Computed values

* diamond-cubic Ge: revTPSS (remark: without LO-TO splitting) ω_max(Γ) 300 1/cm [observed: highest zone-centre phonon = 300.7 cm⁻¹ (diamond, single crystal, 298 K, Raman scattering)]
* rhombohedral Cd₂SeTe (space group R3m), +2.4% isotropic strain within the (0001) plane: PBE (remark: without LO-TO splitting) ω_max(Γ) 161 1/cm
* rhombohedral MnFe₃ intermetallic (space group R3̄m): PET-OMat-S (machine-learned potential) (remark: without LO-TO splitting) ω_max(Γ) 323 1/cm
* orthorhombic scandium tantalum oxide ScTaO₄ (space group Cmmm): SevenNet-0 (machine-learned potential) (remark: without LO-TO splitting) ω_max(Γ) 764 1/cm
* cubic tantalum carbide TaC (space group F4̄3m): PBE (remark: without LO-TO splitting) ω_max(Γ) 630 1/cm
* rhombohedral Al₂AsSb (space group R3m): PBEsol+D3(BJ) (remark: without LO-TO splitting) ω_max(Γ) 372 1/cm
* tetragonal hafnium titanium nitride HfTiN₂ (space group P4/mmm): PET-OMat-S (machine-learned potential) (remark: without LO-TO splitting) ω_max(Γ) 533 1/cm
* rutile GeO2 (space group P42/mnm), +3.38% shear strain between [110] and [001]: PBEsol (remark: without LO-TO splitting) ω_max(Γ) 818 1/cm [observed: unstrained GeO2 (rutile-type, P42/mnm): highest zone-centre phonon = 873 cm⁻¹ (300 K, micro-Raman spectroscopy)]
* trigonal lead tin selenide PbSn₂Se₃ (space group P3̄m1), uniaxially strained by -4.5% along [0001]: PBEsol (remark: without LO-TO splitting) ω_max(Γ) 157 1/cm
* monoclinic scandium yttrium nitride Sc₅Y₂N₇ (space group C2/m): MACE-MPA-0 (machine-learned potential) (remark: without LO-TO splitting) ω_max(Γ) 636 1/cm
* tetragonal cadmium lead sulfide CdPbS₂ (space group P4/mmm), at p = 2 GPa: PBE (remark: without LO-TO splitting) ω_max(Γ) 189 1/cm
* tetragonal BaSnO₂S (space group P4/mmm): SevenNet-0 (machine-learned potential) (remark: without LO-TO splitting) ω_max(Γ) 431 1/cm